{"formula": "NbRh3", "sg": "Pm-3m", "case": "under biaxial strain of -2% in the (111) plane", "experiment": "unstrained NbRh3 (Pm-3m): volume = 14.34 Å³/atom (diffraction)", "xc": "MS0", "average volume per atom [A^3/atom]": 14}
{"formula": "CaCu2Ag2", "sg": "I4/mmm", "xc": "MS-B86bl", "average volume per atom [A^3/atom]": 19}